Calculated properties

## Li-Mg-Ir-Zn compound Li3MgIr4Zn4 (Cm)
HSE06 results
remark: doubtful: it includes the strain energy of another functional's geometry
heat of formation: -0.2 eV per atom

## CaCoF5 (calcium cobalt fluoride) (Immm)
PBEsol results
remark: doubtful: it relaxed to a cell whose proportions differ from the given one's by over 8%
heat of formation: -2.7 eV per atom

## Ba-Pt-Al compound BaPtAl2 (Cmcm)
HSE06 results
heat of formation: -0.9 eV per atom

## Y2FeO4 (I4/mmm), at 4 GPa
r²SCAN results
remark: doubtful: the k-mesh, or the interpolation on it, may be too coarse
electronic density of states near the Fermi level (within about 0.2 eV): 0.241 states/eV per atom
spin polarization near the Fermi level: -49.69 %
maximum local spin moment: 3.070 Bohr magnetons

## Sc3ZnO (scandium zinc oxide) (Cmcm)
PBEsol results
electronic density of states near the Fermi level (within about 0.2 eV): 0.603 states/eV per atom

## Pd-Cu-Ga compound Pd3Cu3Ga2 (Pmmm)
r²SCAN results
electronic density of states near the Fermi level (within about 0.2 eV): 0.268 states/eV per atom
shear modulus (VRH average): 58.41 GPa
E_Hill: 156.8 GPa
polycrystalline Poisson's ratio ν (Hill average): 0.342
polycrystalline longitudinal elastic wave velocity v_l: 4.920 km/s
S-wave velocity of the polycrystalline material: 2.410 km/s

## triclinic NbS3, biaxially strained by +1.6% in the (001) plane
GFN1-xTB (tight binding) results
theoretical energy band gap: 0.5 eV
lab value: unstrained NbS3 (P-1): band gap 1.0 eV (photoconduction edge)

## Au2LiSb (gold lithium antimonide) (P4/mmm)
MVS results
electronic density of states near the Fermi level (within about 0.2 eV): 0.360 states/eV per atom
average Fermi velocity: 8.053 10⁵ m/s

## As2Hf3Sb2Zr (P-3m1), P-3m1 ordered phase, 5% dissimilar pairs
r²SCAN results
volume: 22 Å3/atom

## O10P2TaV (P4mm), under 6 GPa pressure
r²SCAN results
theoretical energy band gap: 1.6 eV

## arsenopyrite-type IrN2, +1% uniaxial strain parallel to [010]
PET-OMat-S (machine-learned potential) results
volume: 9 Å3/atom

## In5Ga2N7 (indium gallium nitride) (R3m)
SG4 results
heat of formation: 0.0 eV per atom